Benchmark for C4H18CaCl2O8 (C2/c)

Volume: calculated: r2SCAN+rVV10 9.01 Å³/atom | expt.: 9.49 Å³/atom (293 K, diffraction)